Simulation summary

fluorite PrO2 (Fm-3m), at 8 GPa by PET-OMat-S (machine-learned potential) (remark: without LO-TO splitting) -> highest phonon wavenumber at q = 0 (without LO–TO splitting) 410 cm⁻¹
In<sub>3</sub>P<sub>2</sub>Sb (P3m1, No. 156) by GGA-PBE (remark: without LO-TO splitting) -> highest phonon wavenumber at q = 0 (without LO–TO splitting) 294 cm⁻¹; vs measured: In3P2Sb (alloy, F-43m): highest zone-centre phonon 295 cm⁻¹ (film, room-temperature Raman scattering)
Ti<sub>3</sub>InN<sub>4</sub> (Pm-3m, No. 221) by LDA (remark: without LO-TO splitting) -> highest phonon wavenumber at q = 0 (without LO–TO splitting) 646 cm⁻¹
NbOBr<sub>3</sub> (niobium(V) oxybromide) (C2/m, No. 12), lattice parameters set to PaOBr<sub>3</sub> values by rVV10 (remark: without LO-TO splitting) -> highest phonon wavenumber at q = 0 (without LO–TO splitting) 617 cm⁻¹
AlP (aluminium phosphide) (F-43m, No. 216), lattice parameters set to AlAs values by PBE+D3(BJ) (remark: without LO-TO splitting) -> highest phonon wavenumber at q = 0 (without LO–TO splitting) 387 cm⁻¹; vs measured: unstrained AlP (F-43m): zone-centre TO phonon 54.6 meV (300 K)
ordered Si<sub>0.5</sub>Sn<sub>0.5</sub> (Fmmm, No. 69), (010)-plane biaxial strain: -3.6% by AM05 (remark: without LO-TO splitting) -> highest phonon wavenumber at q = 0 (without LO–TO splitting) 467 cm⁻¹
Ga<sub>2</sub>AlAs<sub>3</sub> (I-4m2, No. 119) by GGA-PBE (remark: without LO-TO splitting) -> highest phonon wavenumber at q = 0 (without LO–TO splitting) 363 cm⁻¹
NbW<sub>2</sub>CN<sub>2</sub> (P3m1, No. 156) by SevenNet-0 (machine-learned potential) (remark: without LO-TO splitting) -> highest phonon wavenumber at q = 0 (without LO–TO splitting) 954 cm⁻¹
diamond (carbon), (001) biaxial strain, ε<sub>∥</sub> = +3%, ε<sub>⊥</sub> = 0 by GFN1-xTB (tight binding) (remark: without LO-TO splitting) -> highest phonon wavenumber at q = 0 (without LO–TO splitting) 1251 cm⁻¹; vs measured: unstrained C (diamond, Fd-3m): highest zone-centre phonon 1332 cm⁻¹ (single crystal, Raman)
LiC (Immm, No. 71), (010)-plane biaxial strain: +1% by GGA-PBEsol (remark: without LO-TO splitting) -> highest phonon wavenumber at q = 0 (without LO–TO splitting) 1886 cm⁻¹; vs measured: unstrained LiC (Immm): highest zone-centre phonon 1872 cm⁻¹ (powder, Raman at room temperature)
RbOH (rubidium hydroxide) (Cmcm, No. 63), (001)-plane biaxial strain: +1% by PET-OMat-S+D3(BJ) (machine-learned potential) (remark: without LO-TO splitting) -> highest phonon wavenumber at q = 0 (without LO–TO splitting) 3718 cm⁻¹
Be<sub>2</sub>RuPt (P4/mmm, No. 123) by r2SCAN+rVV10 (remark: without LO-TO splitting) -> highest phonon wavenumber at q = 0 (without LO–TO splitting) 502 cm⁻¹